First-principles data

PBE gives ordered W₀.₅Mo₀.₅S₂ (C2/m) a computed VBM–CBM gap of 0.82 eV. When W0.5Mo0.5S2 (alloy, P63/mmc) is measured, the band gap is 1.4 eV (photoluminescence at ambient conditions).
PBE+D3(BJ) predicts that a neutral V_Se center (site 5 of 7) in W₃MoSSe₇ (P3m1) (periodic cell with 36 atoms) has a computed largest energy gap near the Fermi level of 0.224 eV and a computed energy separation between the highest filled and lowest empty states of 0.224 eV.
PBEsol+D3(BJ) predicts that the (010) surface of Ga2AlAs2Sb (Imm2) (4.1 Å film) has a conduction band minimum below the vacuum level of 3.92 eV.
r²SCAN+D4 predicts that the (112̄0) surface plane of Si₃C (P3m1) (t_film = 3.4 Å) has a conduction band minimum below the vacuum level of 4.48 eV.
HSE06 gives a two-dimensional crystal of orthorhombic tin monoselenide (Pnma) (number of layers: 1) a conduction band minimum below the vacuum level of 3.24 eV. In the lab, SnSe (orthorhombic (GeS-type, Pnma)) shows an electron affinity of 4.03 eV ((100) face, photoemission plus optical absorption).
PBE gives β-Ga2Se3 (Cc) a unit-cell parameter a of 6.817 Å, a lattice parameter b of 12.00 Å and a c-axis length of 6.778 Å. Experiment gives it a = 6.66 Å (diffraction structure determination, on the paper's own axes).
PET-OMAD-S (machine-learned potential) gives PtHgIn (P4₂/mmc) a C44 of 14.20 GPa.
PBE gives the (110) surface plane of cesium lithium chromate (CsLiCrO₄) (F4̄3m) (t_film = 5.8 Å) (remark: doubtful) an ionization energy of 5.49 eV.